Computed values

triclinic Cs2Cu2ZrTe4 (P1, no. 1) by SG4 => m_e* 1.55 m0
trigonal LaErCu2Si2 (P-3m1, no. 164) by DFT-PBEsol => average DOS within approximately ±0.2 eV of the Fermi level 1.464 states/eV per atom, spin polarization near the Fermi level -80.53 %, maximum spin magnetic moment on a single atom 2.614 Bohr magnetons
rhombohedral lanthanum orthoferrite (R-3c, no. 167), uniaxial strain ∥ [11-20]: +1% by PBEsol+DMFT => max. long-lived d moment (PM state) 4.644 Bohr magnetons, maximum instantaneous local moment of a d shell 4.676 Bohr magnetons
hexagonal Mg3PN3 (P6_3/mmc, no. 194), external pressure of 4.5 GPa by DFT-PBEsol => volume per atom 12.5 Å^3/atom
gray arsenic, external pressure of 1 GPa by r2SCAN+D3(BJ) => volume per atom 21.0 Å^3/atom; vs experimental value: As (R-3m) at ambient pressure: volume = 21.53 Å³/atom (diffraction)
tetragonal Cs2RuCl5Br (I4mm, no. 107), uniaxial strain ∥ [100]: +1.5% by DFT-PBEsol => volume per atom 29.6 Å^3/atom
La3Fe2O3P2 (I4/mmm), +4.5% shear strain between [100] and [001] by DFT (r2SCAN) => average nearest-neighbor distance ⟨d_NN⟩ 2.213 Å, distance from phosphorus to the closest atom in its first coordination shell 1.853 Å, maximum distance from P to its first-shell neighbors 1.853 Å
triclinic Rb2Li2ZrS4 (P1, no. 1) by MACE-MPA-0 (machine-learned potential) => transverse elastic wave velocity in the polycrystal 1.726 km/s, elastic Debye temperature θ_D 187.5 K
BaSnO3 (R-3), at 10 GPa by DFT (r2SCAN) => volume per atom 14.9 Å^3/atom; vs experimental value: BaSnO3 (Pm-3m) at ambient pressure: volume = 13.87 Å³/atom (diffraction)
TiSnS2Te2 (P-3m1) by r2SCAN+rVV10 => ρ 5.249 g/cm^3, average nearest-neighbor distance ⟨d_NN⟩ 2.697 Å, length of lattice vector a 3.764 Å, c lattice constant 12.53 Å, ⟨d⟩ from the Ti site to its 6 NNs 2.514 Å
trigonal NaLiNb2Se4 (P-3m1, no. 164) by PET-OMat-S (machine-learned potential) => lowest zone-center optical phonon frequency (negative if imaginary) 41.00 cm-1
rhombohedral lanthanum chromium oxide by DFT (r2SCAN) => volume per atom 11.7 Å^3/atom; vs experimental value: volume = 11.79 Å³/atom (diffraction)
TaMo3Se7Te (P3m1) by DFT (LDA) (remark: doubtful: it includes the strain energy of another functional's geometry) => formation energy per atom -0.68 eV per atom
rhombohedral Sr2PtAl (R3m, no. 160) by MS-PBEl => average DOS within approximately ±0.2 eV of the Fermi level 0.816 states/eV per atom, avg. Fermi velocity v_F 4.330 10⁵ m/s
trigonal TaPt2S2Se4 (P3m1, no. 156) by MS-B86bl => average DOS within approximately ±0.2 eV of the Fermi level 0.252 states/eV per atom
cubic niobium stannide, uniaxial strain ∥ [001]: +2.4% by MACE-MPA-0 (machine-learned potential) => E_strain 5.870 meV atom⁻¹, σ (uniaxial, tension positive) 4.138 GPa